{"formula": "Y2CuGa", "sg": "Fm-3m", "case": "(110) surface, 12.3 Å film", "xc": "r2SCAN", "mean NN distance [Å]": 2.940, "vertical distance between the film's topmost and bottommost nuclei [Å]": 10.05, "separation of the closest pair of atoms [Å]": 2.821}
{"formula": "Mg5TiIr6", "sg": "Immm", "xc": "PET-OMAD-S (machine-learned potential)", "mean atomic volume [A^3/atom]": 14.5}
{"formula": "PbS", "sg": "P63/mmc", "case": "(11-20) surface, 4.1 Å film", "xc": "PBEsol", "theoretical min. direct gap [eV]": 1.780, "observed": "bulk PbS (rocksalt, Fm-3m): smallest direct gap 0.41 eV (300 K, direct)"}
{"formula": "CuSnBi", "sg": "F-43m", "case": "Sn-site In (In_{Sn}), 1 in 8", "xc": "r2SCAN", "a [Å]": 6.618, "⟨dNN⟩ (dopant site, 4-fold coordination) [Å]": 2.866, "relative change in mean atomic volume [%]": -0.438}
{"formula": "BaIrGe", "sg": "P2_13", "case": "Ba-site Ca (Ca_{Ba}), 1 in 8", "xc": "r2SCAN", "electronic density of states near the Fermi level (within about 0.4 eV) [states/eV per atom]": 0.515}
{"formula": "K2Hg2SO3Cl4", "sg": "P2_1/m", "case": "neutral S-on-Hg antisite (S_{Hg}) (next to 2 Cl), 24-atom cell", "xc": "r2SCAN", "total spin magnetic moment of the cell [μB]": 2, "highest spin moment of any atom [μB]": 0.887}
{"formula": "(110)-oriented LaIr2Al3 surface", "sg": "Cmcm", "case": "6.2 Å film", "xc": "PBEsol", "electronic density of states near the Fermi level (within about 0.2 eV) [states/eV per atom]": 0.582}
{"formula": "potassium cuprate(III) (KCuO2)", "sg": "Cmcm", "xc": "HSE06", "theoretical Eg [eV]": 3.00}
{"formula": "ordered Mg0.125Cd0.625Hg0.25Te", "sg": "Pm", "case": "neutral vacant Te site (Va_{Te}) (site 5 of 8), 32-atom cell", "xc": "v2-sregTM", "electronic density of states near the Fermi level (within about 0.4 eV) [states/eV per atom]": 0.133}
{"formula": "IrPt2Zn", "sg": "Cmmm", "xc": "OFR2", "electronic density of states near the Fermi level (within about 0.4 eV) [states/eV per atom]": 0.720}
{"formula": "Cs4BeP2", "sg": "R-3m", "case": "neutral vacant Cs site (Va_{Cs}) (16-fold site), 28-atom cell", "xc": "r2SCAN", "avg. 1NN radial relaxation around the defect (+ outward, − inward) [Å]": -0.055, "greatest distance moved by any host atom [Å]": 0.294}
{"formula": "MgSc2N", "sg": "P63/mmc", "case": "(10-10) surface, 5.5 Å film", "xc": "HSE06", "remark": "doubtful", "electronic density of states near the Fermi level (within about 0.2 eV) [states/eV per atom]": 0.538}
{"formula": "hcp copper", "xc": "PET-MAD-S 1.6 (machine-learned potential)", "mean atomic volume [A^3/atom]": 11.5, "observed": "Cu (Fm-3m): volume 11.81 Å³/atom (diffraction)"}
{"formula": "Mo3Ni2N", "sg": "P4_132", "case": "neutral C interstitial (C_{i}), 24-atom cell", "xc": "r2SCAN", "remark": "doubtful: the average over energy may be far from the value at the Fermi level itself, and can even change the other way", "electronic density of states near the Fermi level (within about 0.4 eV) [states/eV per atom]": 0.528}
{"formula": "MgTiIrPt", "sg": "I-4m2", "xc": "HSE06", "remark": "doubtful: it includes the strain energy of another functional's geometry", "heat of formation [eV/atom]": -0.96}
{"formula": "NbAlC", "sg": "P4/nmm", "case": "neutral vacant C site (Va_{C}), 48-atom cell", "xc": "optB88-vdW", "electronic density of states near the Fermi level (within about 0.4 eV) [states/eV per atom]": 0.457}